DFT results

## zinc-blende ZnS (F-43m), +1% biaxial strain in the (001) plane
PBEsol results
ΔE vs. the undeformed cell: 0.901 meV atom⁻¹
half-trace of the in-plane stress tensor (compression negative): 0.905 GPa

## Al3As2In2P3 (R3m), +2.4% equibiaxial strain in (0001), other strain components zero
RPBE results
conduction-band effective mass: 0.08 mₑ

## NbScSi2 (Pmc2_1), -1.5% equibiaxial strain in (001), other strain components zero
LDA results
electronic density of states near the Fermi level (within about 0.2 eV): 0.258 states/eV per atom

## HgSe2Zn (P6_3mc)
HSE06 results
computed bandgap energy: 0.81 eV

## Mo3Ti (R-3m)
MACE-MPA-0 (machine-learned potential) results
formation energy from the elements: -0.11 eV/atom

## SeTe2Zn3 (P-3m1)
PBEsol results
ρ: 6.944 g cm⁻³
average nearest-neighbor distance ⟨dNN⟩: 2.734 Å
unit cell dimension a: 3.879 Å
lattice constant c: 9.732 Å
avg. NN distance at the Zn site (6 neighbors): 2.767 Å

## I4LiNa3 (R-3m)
PBE results
ρ: 3.686 g cm⁻³
average nearest-neighbor distance ⟨dNN⟩: 3.184 Å
unit cell dimension a: 4.517 Å
lattice constant c: 44.65 Å
avg. NN distance at the Li site (6 neighbors): 3.094 Å

## Cu4GeSb4Si (Amm2)
PET-OMAD-S (machine-learned potential) results
remark: doubtful: it relaxed to a cell whose proportions differ from the given one's by over 8%
average volume per atom: 19.7 Å³ per atom

## Co3Hf2NiZr6 (C222)
PBE results
formation energy from the elements: -0.29 eV/atom

## B4MoTh (Cmmm)
PBEsol results
frequency of the lowest Γ-point optical mode (negative values denote imaginary frequencies): 131.0 cm-1

## calcium copper titanium oxide (Im-3)
PBEsol results
unit cell dimension a: 7.371 Å
ρ: 5.094 g cm⁻³
average nearest-neighbor distance ⟨dNN⟩: 1.983 Å
shortest Ca–neighbor distance in the first coordination shell: 2.585 Å
longest Ca bond length in the first coordination shell: 2.585 Å
experiment: a = 7.394 Å (cubic AA'3B4O12-type perovskite)

## Hf3O8Si (Cmmm)
MACE-MPA-0 (machine-learned potential) results
formation energy from the elements: -3.38 eV/atom

## HfPtSe4 (C2/m), (100) biaxial strain, ε = -0.5%
r2SCAN+D3(BJ) results
unit cell dimension a: 13.51 Å
b-axis lattice constant: 3.701 Å
lattice constant c: 6.170 Å
ρ: 8.110 g cm⁻³
average nearest-neighbor distance ⟨dNN⟩: 2.562 Å
shortest Se–neighbor distance in the first coordination shell: 2.537 Å

## MoN3W2 (Amm2)
MACE-MPA-0 (machine-learned potential) results
modulus of rigidity (Hill average): 213.1 GPa
E_VRH: 553.0 GPa
Poisson's ratio (Voigt–Reuss–Hill average): 0.297
polycrystalline P-wave velocity: 7.211 km/s
polycrystalline transverse sound velocity: 3.872 km/s
Debye temperature from elastic constants: 600.6 K

## MgO4Zn3 (Cm)
PBE results
unit cell dimension a: 11.96 Å
b-axis lattice constant: 3.292 Å
lattice constant c: 5.677 Å
ρ: 4.804 g cm⁻³
average nearest-neighbor distance ⟨dNN⟩: 1.992 Å
lattice angle β of the conventional cell: 118.3 °

## NiTi2 (Fm-3m)
WC results
average volume per atom: 16.0 Å³ per atom
experiment: NiTi2 (Fd-3m): volume = 14.94 Å³/atom (diffraction)

## AsSe4V, 2D sheet, at the lattice parameters of AsNbSe4
PBEsol results
electronic density of states near the Fermi level (within about 0.2 eV): 0.369 states/eV per atom

## RbCuAlN2 (P-4m2), +1% biaxial strain in the (001) plane
PET-OMat-S (machine-learned potential) results
average volume per atom: 17.3 Å³ per atom

## epsilon-Cu3Sn (Pmmn), +3.6% equibiaxial strain in (001), other strain components zero
PBEsol results
average nearest-neighbor distance ⟨dNN⟩: 2.633 Å
shortest Sn–neighbor distance in the first coordination shell: 2.747 Å
longest Sn bond length in the first coordination shell: 2.827 Å

## Ga2InN6Sc3 (P3m1), (0001) biaxial strain, ε = -3.6%
r2SCANh results
computed direct gap Eg,dir: 2.365 eV

## CdCsF4Li (P4/mmm)
HSEsol results
computed direct gap Eg,dir: 5.775 eV

## gallium(III) antimonide
mBJ results
reciprocal of the direction-averaged inverse hole effective mass: 0.076 mₑ
experiment: hole mass = 0.06 m_e (smallest effective mass)

## PbCaTi2O6 (Pmm2)
MACE-MPA-0 (machine-learned potential) results
remark: doubtful: it relaxed to a cell whose proportions differ from the given one's by over 8%
average volume per atom: 13.8 Å³ per atom

## Ag2NaSbTe4 (I-42m)
PBE results
remark: doubtful: it includes the strain energy of another functional's geometry
formation energy from the elements: -0.18 eV/atom

## Pd3Se5Te (P3m1)
PBE+D3(BJ) results
formation energy from the elements: -0.30 eV/atom

## trigonal potassium germanium fluoride, under uniaxial strain of +0.75% in the [0001] direction
PBEsol results
conduction-band effective mass: 0.67 mₑ

## CdCu3O4 (Pm), (001) biaxial strain, ε = +1.2%
r²SCAN results
remark: doubtful: it includes the strain energy of another functional's geometry
ΔE vs. the undeformed cell: 0.328 meV atom⁻¹

## O8Si3Sn (R3m)
PBEsol results
conduction-band effective mass: 1.54 mₑ

## FeGa2Pt4Re (R-3m)
PET-OMat-S (machine-learned potential) results
remark: without LO-TO splitting
ω_max(Γ): 243 cm-1

## niobium(IV) sulfide, 2D sheet
r²SCAN results
electronic density of states near the Fermi level (within about 0.2 eV): 0.886 states/eV per atom
average in-plane Young's modulus of the sheet: 93.89 N/m

## Li4Zn4AsP3 (P-43m)
HSE06@PBE results
computed direct gap Eg,dir: 1.696 eV

## SeTeW (P-3m1), (0001) biaxial strain, ε = -1%
rev-vdW-DF2 results
remark: without LO-TO splitting
ω_max(Γ): 278 cm-1